First-principles data

Within DFT-PBEsol, TiAl (P4/nmm) (2 + 2 superlattice) is found to have a phonon-limited resistivity at 300 K of 45.5 μΩ cm. When TiAl (phase not stated) is measured, the resistivity is 48.5 μΩ cm (fused sample). Within MACE-MPA-0 (machine-learned potential), CuAu-ordered InGaP2 (P-4m2) (-1% biaxial strain in the (001) plane) is found to have a volume of 23.6 Å³/atom. LiCd2P2 (I4/mmm) was studied in r2SCAN+rVV10, where its energy of formation equals -0.04 eV/atom. Within MACE-MPA-0 (machine-learned potential), IrO2 (P42/mnm) (-1.2% biaxial strain in the (001) plane) is found to have an energy relative to the unstrained cell of 4.009 meV/atom and a mean in-plane stress, positive in tension of -4.939 GPa. NaPb (P4/mmm) was studied in DFT (LDA), where its density of states within about 0.2 eV of the Fermi level equals 0.427 states/eV per atom and its mean Fermi velocity equals 10.98 10⁵ m/s. HgBe2P2 (P-3m1) was studied in PET-MAD-S 1.6 (machine-learned potential), where its lowest optical phonon at the zone centre (negative if imaginary) equals -50.83 cm⁻¹. MgSiSe3 (R-3) was studied in PET-OMAD-S (machine-learned potential) (remark: without LO-TO splitting), where its top optical phonon equals 396 cm-1. Within DFT-PBEsol, Nb3Sb (Pm-3n) is found to have a bulk modulus of 189 GPa. YZnPb (F-43m) was studied in DFT-PBEsol, where its density equals 8.188 g/cm³, its mean distance to the nearest neighbour equals 2.877 Å, its lattice constant a equals 6.644 Å and its mean distance from the Zn site to its 8 nearest neighbours equals 2.877 Å. Within DFT (r2SCAN), fcc calcium is found to have a phonon-limited resistivity at 300 K of 5.9 μΩ cm. Experiment gives Ca (Fm-3m) a resistivity of 3.43 μΩ cm (fcc). beta-PdZn (P4/mmm) was studied in DFT-PBEsol, where its density equals 10.39 g/cm³, its mean distance to the nearest neighbour equals 2.628 Å, its lattice constant a equals 2.864 Å, its lattice constant c equals 3.349 Å and its mean distance from the Pd site to its 12 nearest neighbours equals 2.706 Å. When it is measured, a = 2.899, c = 3.346 Å (diffraction). Within HSE06@PBE, B2NP (P3m1) (+2.4% strain applied along the [1-100] axis) is found to have a calculated band gap of 1.06 eV. rocksalt hafnium nitride (Fm-3m) was studied in DFT (r2SCAN), where its density of states within about 0.2 eV of the Fermi level equals 0.294 states/eV per atom and its mean Fermi velocity equals 11.20 10⁵ m/s. CaCd2P2 (P-3m1) was studied in DFT (LDA), where its mean electron mass equals 0.12 m_e. B3 beryllium telluride (+1% strain applied along the [111] axis) was studied in CHGNet 0.3.0+D3(BJ) (machine-learned potential), where its energy relative to the unstrained cell equals 0.740 meV/atom and its uniaxial stress, positive in tension equals 0.901 GPa. GaBAs2 (P-4m2) was studied in DFT-PBEsol, where its elastic constant C33 equals 180.2 GPa, its elastic constant C44 equals 80.75 GPa, its Poisson's ratio (Hill average) equals 0.216, its Vickers hardness (empirical estimate) equals 10.16 GPa, its longitudinal speed of sound in a polycrystal equals 5.886 km/s and its transverse speed of sound in a polycrystal equals 3.541 km/s. Zr2TaNbN4 (P-6m2) was studied in DFT-PBEsol, where its lattice constant a equals 3.039 Å, its lattice constant c equals 11.04 Å, its density equals 9.635 g/cm³ and its mean distance to the nearest neighbour equals 2.212 Å. B2NAs (P-4m2) (at 9 GPa) was studied in DFT-PBEsol, where its volume equals 9.1 Å³/atom. Within DFT-PBEsol, rocksalt cadmium telluride (Fm-3m) is found to have a density of 7.355 g/cm³, a mean distance to the nearest neighbour of 3.003 Å, a lattice constant a of 6.007 Å and a shortest distance from Cd to another atom of 3.003 Å. When CdTe (zinc blende, F-43m) is measured, the density is 5.8 g/cm³. Within DFT-PBEsol, hexagonal diamond Si (P63/mmc) (remark: without LO-TO splitting) is found to have a top optical phonon of 504 cm-1. Experimentally, it has a highest zone-centre phonon of 516 cm⁻¹ (4-layer polytype, powder, Raman at room temperature). Within DFT-PBEsol, aluminum (Fm-3m) is found to have a density of states within about 0.2 eV of the Fermi level of 0.384 states/eV per atom, a mean Fermi velocity of 14.90 10⁵ m/s, a shear modulus (Hill average) of 35.23 GPa, a Young's modulus (Hill average) of 92.56 GPa, an elastic constant C11 of 122.3 GPa and an elastic constant C12 of 63.01 GPa. Measurements on it find a shear modulus of 25 GPa (fcc, 298 K), a Young's modulus of 71 GPa (face-centered cubic), a C11 of 107 GPa (cubic, single crystal, 298 K) and a C12 of 61 GPa (fcc, single crystal, 298 K). Within DFT-PBEsol, In3AlP4 (P-4m2) is found to have a lattice constant a of 4.082 Å, a lattice constant c of 11.54 Å, a density of 4.277 g/cm³ and a mean distance to the nearest neighbour of 2.482 Å. NaTaN2 (R-3m) (-1.6% biaxial strain in the (11-20) plane) was studied in DFT-PBEsol, where its calculated smallest direct gap equals 1.785 eV. Within DFT (LDA), B1 calcium sulfide (ε_biax = +1.6% in the (001) plane) is found to have an energy relative to the unstrained cell of 5.688 meV/atom and a mean in-plane stress, positive in tension of 2.511 GPa. L12 PtAu3 (Pm-3m) was studied in PET-OMAD-S (machine-learned potential), where its volume equals 16.4 Å³/atom. TaMo (P4/nmm) was studied in PET-OMAD-S (machine-learned potential), where its volume equals 16.4 Å³/atom. Within DFT-PBEsol, cesium auride (Pm-3m) is found to have a calculated band gap of 0.77 eV. Experimentally, it has an optical gap of 2.6 eV (optical absorption). wurtzite zinc oxide was studied in DFT (r2SCAN), where its hole mass (harmonic mean over directions) equals 0.571 m_e. In experiments on it, the hole mass is 0.59 m_e (wurtzite). ordered AlP0.5Sb0.5 (P-4m2) (at 4 GPa) was studied in DFT-PBEsol (remark: without LO-TO splitting), where its top optical phonon equals 418 cm-1. Within PBEsol on HSE06 bands + SOC, AlBAs2 (P-4m2) is found to have an electron mobility at 300 K (mean over directions) of 197.8 cm²/(V s), an electron mobility at 300 K (in the basal plane) of 169.2 cm²/(V s), an electron mobility at 300 K (along c) of 255.0 cm²/(V s), an electron mobility at 300 K (in the strained plane, on average) of 169.2 cm²/(V s), an electron mobility at 300 K (normal to the strained plane) of 255.0 cm²/(V s) and a hole mobility at 300 K (in the basal plane) of 864.7 cm²/(V s). Within DFT-PBEsol, rutile ZnF2 (P42/mnm) is found to have a lowest optical phonon at the zone centre (negative if imaginary) of 61.37 cm⁻¹, a mean lattice thermal conductivity at 300 K of 7.700 W/(m K), a lattice thermal conductivity across the c axis at 300 K of 6.739 W/(m K), a lattice thermal conductivity along the c axis at 300 K of 9.620 W/(m K) and a mean lattice thermal conductivity at 300 K with a single isotope of each element of 7.780 W/(m K). antifluorite lithium sulfide (ε_biax = +2.4% in the (111) plane) was studied in DFT-PBEsol, where its hole mass (harmonic mean over directions) equals 0.722 m_e, its shear modulus (Hill average) equals 31.43 GPa, its Young's modulus (Hill average) equals 73.13 GPa, its energy relative to the unstrained cell equals 5.042 meV/atom and its mean in-plane stress, positive in tension equals 2.135 GPa.